Calculated properties

formula, space group, observed, method, result
sodium tin oxide (Na8SnO6), R-3, -, r2SCAN+rVV10, average volume per atom 12.5 Å3/atom
cesium cadmium scandium telluride (CsCdScTe3), Cmcm, -, r2SCAN meta-GGA, mass per unit volume 5.14 g cm⁻³; decomposition energy ΔEd (compound minus competing phases) 9 meV per atom; cohesion energy 3.27 eV/atom
P2S2I4, C2/m, -, r2SCAN+D4, mass per unit volume 3.33 g cm⁻³; decomposition energy ΔEd (compound minus competing phases) 34 meV per atom
manganese tantalum oxide (MnTa2O6), C2/m, "MnTa2O6 (manganotantalite, Pbcn): density 8.003 g/cm³ (given as specific gravity)", DFT (PBE), mass per unit volume 7.28 g cm⁻³; decomposition energy ΔEd (compound minus competing phases) 44 meV per atom; cohesion energy 6.82 eV/atom
Mn2NbN3, Cmc21, -, r2SCAN meta-GGA, calculated band gap Eg 1.13 eV
cesium thallium tin bromide (CsTlSnBr6), P4_2/mmc, -, HSEsol, E_form -1.10 eV/atom
wurtzite CdO, P63mc, -, r2SCAN meta-GGA, total magnetic moment per atom 0.00 Bohr magnetons per atom
SrIBr, Pnma, optical gap 5.7 eV (78 K), HSE06 hybrid DFT, calculated minimum vertical gap between the valence and conduction bands 4.62 eV
actinium copper magnesium sulfide (AcCuMgS3), Cmcm, -, HSEsol, calculated minimum vertical gap between the valence and conduction bands 1.84 eV; mass per unit volume 5.51 g cm⁻³; decomposition energy ΔEd (compound minus competing phases) 167 meV per atom
Cs2GaH4I, I-42m, -, HSE06 hybrid DFT, calculated band gap Eg 5.06 eV
TeO2, P3_121, TeO2 (P41212): formation enthalpy -321.9 kJ/mol (selected average of published calorimetric and EMF values), r2SCAN meta-GGA, E_form -1.05 eV/atom
CrMo(PO4)2, C2/m, -, r2SCAN meta-GGA, E_form -2.28 eV/atom
manganese niobium bromide (MnNbBr6), P312, -, r2SCAN+U+rVV10, average volume per atom 29.1 Å3/atom
AlHTe, Pmn2_1, -, "an optimally tuned hybrid (PBE-based, with a spin-orbit correction)", calculated difference between the minimum direct gap and the fundamental gap with the optimally tuned hybrid functional 0.04 eV
cadmium zinc telluride (CdZn3Te4), P-4m2, -, HSE06 hybrid DFT, calculated minimum vertical gap between the valence and conduction bands 1.96 eV
sodium magnesium arsenide (NaMgAs), P4/nmm, -, r2SCAN meta-GGA, mass per unit volume 2.96 g cm⁻³; decomposition energy ΔEd (compound minus competing phases) -96 meV per atom; cohesion energy 2.68 eV/atom